- YCo2Si5 (P4mm): r²SCAN total magnetic moment per atom 0.00 Bohr magnetons per atom
- RbNaPb2Se3 (P-1): r²SCAN total magnetic moment per atom 0.00 Bohr magnetons per atom
- rhombohedral double perovskite lanthanum nickel manganese oxide: r2SCAN+U theoretical Eg (direct) 2.39 eV
- Hg3Te2Cl2 (I213): HSE06 theoretical bandgap energy 2.82 eV [experiment: band gap = 3.0 eV]
- KYMgCl6 (P312): r²SCAN density ρ 2.28 g/cm^3, energy relative to competing phases 3 meV/atom, cohesive energy per atom 4.03 eV/atom
- CsKCl2 (R-3m): PBE total magnetic moment per atom 0.00 Bohr magnetons per atom
- TiRh7 (Fm-3m): PBE density ρ 11.28 g/cm^3, energy relative to competing phases -19 meV/atom, cohesive energy per atom 6.00 eV/atom, total density of states (TDOS) at EF 0.87 per eV per atom
- CsInCrSe3 (Cmcm): r2SCAN+rVV10 highest magnetic moment on any atom 3.61 Bohr magnetons, μ0M 0.00 T, energy of the lowest non-ferromagnetic order relative to the ferromagnetic state -11 meV per magnetic atom
- Cs2K2OF2 (Cmmm): r²SCAN density ρ 3.64 g/cm^3, cohesive energy per atom 3.21 eV/atom
- Ti10Mo3Al7 (R-3m): PBE shear modulus 42.9 GPa, elastic modulus (E) 116 GPa
- NiMoO4 (I41md): r2SCAN+U highest magnetic moment on any atom 1.67 Bohr magnetons, μ0M 0.36 T, energy of the lowest non-ferromagnetic order relative to the ferromagnetic state 1 meV per magnetic atom [experiment: NiMoO4 (C2/m): ordered moment = 1.62 μB (for Ni, 1.5 K, neutron powder diffraction)]
- Co3FeSe4S4 (R3): r²SCAN formation energy per atom -0.37 eV/atom
- molybdenum(III) bromide (MoBr3) (Pmmn): r2SCAN+D4 theoretical Eg (direct) 1.97 eV
- U2N2Se (P-3m1): PBE density ρ 11.06 g/cm^3, energy relative to competing phases -115 meV/atom, cohesive energy per atom 6.61 eV/atom, total density of states (TDOS) at EF 1.74 per eV per atom
- K2CuGaCl6 (Fm-3m): r2SCAN+rVV10 formation energy per atom -1.60 eV/atom
- LiAgCrF6 (C2): r2SCAN+U highest magnetic moment on any atom 2.20 Bohr magnetons, μ0M 0.22 T, energy of the lowest non-ferromagnetic order relative to the ferromagnetic state 35 meV per magnetic atom